Simulation summary

Formula	Space group	Case	Functional	Remark	Calculated energy gap [eV]	measured
LiAgCSe3	Cc	at 6 GPa	DFT-PBEsol	-	0.6	-
copper chloride CuCl2	P21/c	-	GFN1-xTB (tight binding)	doubtful: it relaxed to a cell whose proportions differ from the given one's by over 8%	0.0	-
GeF4	I4/mmm	-	PBE0	-	6.9	-
thallium bromide TlBr	F-43m	-	revPBE	-	3.1	TlBr (CsCl type, Pm-3m): band gap = 2.68 eV
HfO2	P42/nmc	+1% biaxial strain in the (001) plane	HSE06@PBE	-	6.3	HfO2 (phase not stated): band gap = 6.0 eV (gate oxide)
Sb2Se2Te	-	2D form, under an in-plane biaxial strain of +1.6%	DFT-PBEsol	-	0.5	-
TiSiO4	Cmmm	-	GW (G₀W₀@PBE)	-	2.8	-
B1 MgO	-	-	GW (G₀W₀@PBEsol)	-	7.4	band gap = 7.7 eV (approximate)
spinel GeFe2O4	-	spin polarisation off	DFT-PBE	-	0.0	GeFe2O4 (spinel, Fd-3m): optical gap = 2.3 eV (single crystal, approximate, optical absorption edge)
zirconium tin selenide ZrSnSe4	Cmmm	-	DFT-r2SCAN	-	0.0	-
strontium magnesium sulfide SrMgS2	P4/mmm	-	DFT-PBEsol	-	1.6	-
SnSi5C6	P3m1	+2.4% [0001] uniaxial strain	DFT (LDA)	-	0.6	-
gallium aluminum phosphide GaAl2P3	Cmc21	ordering with Cmc21 symmetry, 33% of pairs unlike	PBE+D3(BJ)	-	1.8	-
GeHf2O6	C222	-	DFT-PBE	-	4.3	-
Cs2PbGeI6	Fm-3m	(001) biaxial strain, ε = +3%	r2SCAN+rVV10	-	1.1	-
Sc2GeSiO7	Cm	-	DFT-r2SCAN	-	4.9	-
InBNP	R3m	-	DFT-HSE06	-	0.9	-
HfTiN2	P-6m2	+2.25% shear strain between [11-20] and [1-100]	DFT (LDA)	-	0.0	-
wurtzite GaAs	-	-	PBE+D4	-	0.5	GaAs (phase not stated): band gap = 1.43 eV (low-temperature grown)
fergusonite LaNbO4	C2/c	+3% biaxial strain in the (001) plane, other dimensions held	HSE06@PBE	-	5.8	LaNbO4 (C2/c): optical gap = 4.35 eV (from a fit that allows for excitons, at an unstated temperature, by diffuse reflectance, on a powder)
rubidium cesium scandium fluoride Rb2CsScF6	I4/m	-	DFT-PBEsol	-	6.0	-
D019 Ti3Ga	P63/mmc	-	DFT-PBE	-	0.0	-
Na5Sb5P6H2	Cm	-	HSE06@PBE	-	0.8	-
HfGeSi	F222	-	DFT-r2SCAN	-	0.0	-
InAl2NAs2	I-4m2	-	PW91	-	0.0	-
tungsten sulfide WS2	P63/mmc	(0001) biaxial strain, ε = -0.5%	HSE06@PBE	-	1.3	unstrained WS2 (P63/mmc): band gap = 1.32 eV (indirect, bulk)
Cd5S2Se3	C2/m	sheared by +6.75% between the [100] and [010] axes	DFT-PBEsol	-	0.0	-
mercury lead oxide HgPbO3	R32	biaxially strained by +2% in the (0001) plane, cell otherwise fixed	DFT-PBE	-	0.0	-
Tl2InSbS4	P-42m	-	DFT-r2SCAN	-	1.2	-
CsKH6GeO6	R3	-	DFT-PBEsol	-	3.8	-
WHf3Se5Te3	P3m1	-	DFT-r2SCAN	-	0.0	-
AlB3P4	Amm2	-	optB86b-vdW	-	0.4	-